Cd2STe4Zn3 (R3m); Stillinger-Weber (force field); average volume per atom: 28.4 Å^3/atom
GeTaW (P-62m); DFT (r2SCAN); E_form: -0.15 eV atom⁻¹
ZnInGeAs3 (Cm), Bi substituting for Zn, 1 in 6; DFT-PBEsol; energy of substitution: 1.86 eV
Co15FeNb16Si16 (I-43m); PBEsol+DMFT; long-time d-shell moment in the paramagnet (maximum over sites): 0.495 μB; maximum equal-time d-shell moment: 1.700 μB
CdHg4S6Zn(010) (Cm), 6.1-Å-thick slab; DFT-PBEsol; electron affinity (EA): 4.48 eV
CrIn2Se4 (Imma); PBEsol+DMFT; long-time d-shell moment in the paramagnet (maximum over sites): 3.697 μB; maximum equal-time d-shell moment: 3.863 μB
Al7As3Sb4 (R3m), neutral Sb-on-As antisite (site 2 of 3), 42-atom cell; HSE03; computed widest gap in the density of states around EF: 0.967 eV; computed HOMO-LUMO gap: 0.967 eV
Cd3PbS3Se (Cm); DFT (r2SCAN); computed widest gap in the density of states around EF: 0.875 eV; computed HOMO-LUMO gap: 0.875 eV
ScSe5 (Cmcm), nanosheet, layer number N = 1; r²SCAN+D3(BJ) (remark: doubtful); density of states within about 0.2 eV of the Fermi energy: 0.308 states/eV per atom
In3Mg3Pd2Ru (P-62m); HISS; computed Eg: 0.00 eV
BaSrZnP2 (Cmc21); DFT-PBEsol; bulk modulus: 49 GPa
Ti2Fe3Ge2 (R3m), neutral Ge vacancy (11-fold site), 28-atom cell; DFT (r2SCAN) (remark: doubtful); density of states within about 0.4 eV of the Fermi energy: 0.683 states/eV per atom; degree of spin polarisation around EF: -26.30 %; cell spin magnetic moment: 8.379 μB; max. atomic spin moment ms: 2.324 μB
CdHgS6Zn4 (P3m1), neutral hydrogen interstitial defect, 36-atom simulation cell, with respect to the elemental phases; DFT (r2SCAN); formation energy E_f: 2.27 eV
GaIn5Se5Te, nanosheet; DFT (r2SCAN) (remark: doubtful); E_vac − E_VBM: 5.96 eV
CaGeO3 (C2/c); DFT-PBEsol; average volume per atom: 13.3 Å^3/atom [measured: CaGeO3 (Pnma): volume 10.32 Å³/atom (diffraction)]
Al2FeHf2Ir2Mn (P-4m2), vanadium atom occupying a manganese lattice site, 1/4 substitution; DFT (r2SCAN); lattice constant a: 4.387 angstrom; cell length c: 6.374 angstrom; ⟨dNN⟩ (dopant site, 8-fold coordination): 2.744 angstrom; per-atom volume change ΔV/V0: -0.034 %
Mg2Sb2Zn (P3m1), neutral zinc vacancy defect, calculated in a cell of 45 atoms; hybrid DFT (HSE06); computed widest gap in the density of states around EF: 0.294 eV; computed HOMO-LUMO gap: 0.000 eV
BrInO4Sb2 (P4/mmm), chlorine atom occupying a bromine lattice site, 1/4 substitution; hybrid DFT (HSE06) (remark: doubtful: it includes the strain energy of another functional's geometry); energy of substitution: -0.26 eV
AsBiGa2Sn4 (I-4); DFT (r2SCAN); E_form: -0.01 eV atom⁻¹
β-PbO2 (P42/mnm), (001) surface, 6.8 Å film; hybrid DFT (HSE06); computed Eg: 1.27 eV [measured: bulk PbO2 (β, P42/mnm): optical gap 1.7 eV]
Cu5Sb, (010) film, about 8 Å thick, with Bi for the outermost Sb; DFT (r2SCAN) (remark: doubtful); density of states within about 0.2 eV of the Fermi energy: 0.222 states/eV per atom
Ca2MgS3 (Immm); DFT (r2SCAN); strong-absorption edge at α = 10 × 10⁴ cm⁻¹: 4.138 eV; 589 nm reflectivity: 16.10 %; n(589 nm): 2.340; 589 nm extinction coefficient: 0.000; n(193 nm): 2.617; 193 nm extinction coefficient: 1.348
FH2K3 (P-3m1); hybrid DFT (HSE06); bulk modulus: 19 GPa
Cu2MnSe4Si (I-42m), neutral lithium interstitial defect, calculated in a cell of 32 atoms; PBEsol+U (remark: doubtful: the moment doesn't fit the electron count, so bands are partly filled on this k-mesh); cell spin magnetic moment: 19.11 μB; max. atomic spin moment ms: 4.497 μB